DFT results

Measurements on MoS2 (2H monolayer, P63/mmc) find an ionisation energy of 6.02 eV (monolayer, UPS). At the rev-vdW-DF2 level, an ultrathin sheet of 3R-molybdenum(IV) sulfide (number of layers: 1) shows an E_vac − E_VBM of 6.13 eV.
According to LAK, ordered CdS0.5Se0.5(100) surface [Pmn21] (8.4 Å thin film) has an E_vac − E_VBM of 6.23 eV.